Simulation summary

We ran rigid-ion Morse (force field) on hexagonal strontia in P6₃/mmc and found that its atomic volume is 17 Å³/atom. Measurements on SrO (Fm-3m) find a volume of 17.01 Å³/atom (diffraction).
When Zn4S3Se in P3m1 is calculated with LDA, the atomic volume is 19 Å³/atom.
We ran GFN1-xTB (tight binding) on CuAu-ordered Ga2AsP in P-4m2 (+3% biaxial strain in the (001) plane, other dimensions held) and found that its elastic strain energy is 17.00 meV per atom and its average in-plane normal stress (+ tensile, − compressive) is 3.667 GPa.
We ran rev-vdW-DF2 on 1T-TiSe2 in P-3m1 (at 6 GPa) (remark: without LO-TO splitting) and found that its highest-frequency Γ mode without LO–TO splitting is 332 cm⁻¹.
We ran optB88-vdW on tetragonal strontium aluminum niobate in P4/mmm ((001)-plane biaxial strain: +0.8%) and found that its elastic strain energy is 1.851 meV per atom and its average in-plane normal stress (+ tensile, − compressive) is 2.965 GPa.
When orthorhombic InAl₂N₃ in Immm is calculated with LDA, the calculated band gap E_g is 2.2 eV.
When trigonal Pb₂ZnSiO₅ in P3m1 is calculated with rev-vdW-DF2, the atomic volume is 14 Å³/atom.
We ran HSE06@PBE on a 2D sheet of indium monoselenide and found that its calculated band gap E_g is 2.4 eV.
We ran BLYP on orthorhombic NiPdPtFe in Pmmm ((010)-plane biaxial strain: -1.2%) and found that its calculated band gap E_g is 0.0 eV.
When MoReSe4 in P-6m2 is calculated with PBE+D3(BJ), the lattice parameter along the a axis is 3.254 Å, the cell parameter along the c axis is 12.63 Å, the ρ is 8.573 g cm⁻³ and the ⟨d_NN⟩ is 2.525 Å.
We ran MS2 on trigonal Sn₅SiGe₆ in P3m1 (biaxially strained by -3% in the (112̄0) plane, cell otherwise fixed) (remark: doubtful) and found that its elastic strain energy is 23.68 meV per atom.
We ran PBE+D3(BJ) on trigonal Ag₄ClI₃ in P3m1 and found that its lattice parameter along the a axis is 4.401 Å, its cell parameter along the c axis is 13.99 Å, its ρ is 5.997 g cm⁻³, its ⟨d_NN⟩ is 2.782 Å, its shortest center-to-vertex distance in the Cl coordination polyhedron is 2.630 Å and its maximum first-shell bond length around chlorine is 2.700 Å.
We ran mBJ on Ba2ZrTiO6 in Pmm2 and found that its electron effective mass is 1.04 m0.
When orthorhombic Ti₃HfC₂N₂ in Pmm2 (uniaxially strained by +3% along [010]) is calculated with PET-OMAD-S (machine-learned potential), the elastic strain energy is 13.71 meV per atom and the σ (uniaxial, tension positive) is 13.63 GPa.
We ran MACE-MPA-0 (machine-learned potential) on orthorhombic SnGeTi₂O₈ in Pmmm (uniaxially strained by +0.8% along [001]) and found that its atomic volume is 11 Å³/atom.
We ran PET-OMAD-S (machine-learned potential) on orthorhombic Ti₅Hf₂N₇ in Immm ((001)-plane biaxial strain: -1.2%) and found that its elastic strain energy is 4.468 meV per atom and its average in-plane normal stress (+ tensile, − compressive) is -6.197 GPa.
We ran r2SCAN on trigonal Ga₂ScN₃ in P3m1 and found that its bulk modulus B is 171 GPa.
We ran HSEsol on monoclinic TiZrZn₂O₆ in C2/m (biaxially strained by +2% in the (001) plane, cell otherwise fixed) and found that its calculated min. direct gap is 4.072 eV.
We ran PBE on α-cristobalite silicon dioxide in P4₁2₁2 (uniaxially strained by +1.2% along [100]) and found that its directionally averaged hole effective mass (harmonic mean) is 1.710 m0.
When orthorhombic PtIrGe₂ in Pmc2₁ (biaxially strained by -3.6% in the (010) plane, cell otherwise fixed) is calculated with PBEsol, the DOS within ~0.2 eV of E_F is 0.150 states/eV per atom.
When rhombohedral W₃Ti₃Sb₂ in R32 is calculated with PET-MAD-S 1.6 (machine-learned potential), the bulk modulus B is 176 GPa.
We ran GFN1-xTB (tight binding) on Ge in P43212 and found that its bulk modulus B is 59 GPa. Experiment gives Ge (P43212) a bulk modulus of 76 GPa (Ge-III, st12, pressure derivative fixed at 5, compression).
When Al2AsN in P4/mmm (-3% uniaxial strain along [100]) is calculated with PET-MAD-S 1.6 (machine-learned potential), the elastic strain energy is 10.40 meV per atom and the σ (uniaxial, tension positive) is -8.188 GPa.
We ran LDA on a sheet of SnS2 (+3% biaxial strain in its plane) and found that its frequency of the lowest Γ-point optical mode (negative values denote imaginary frequencies) is 195.6 cm⁻¹.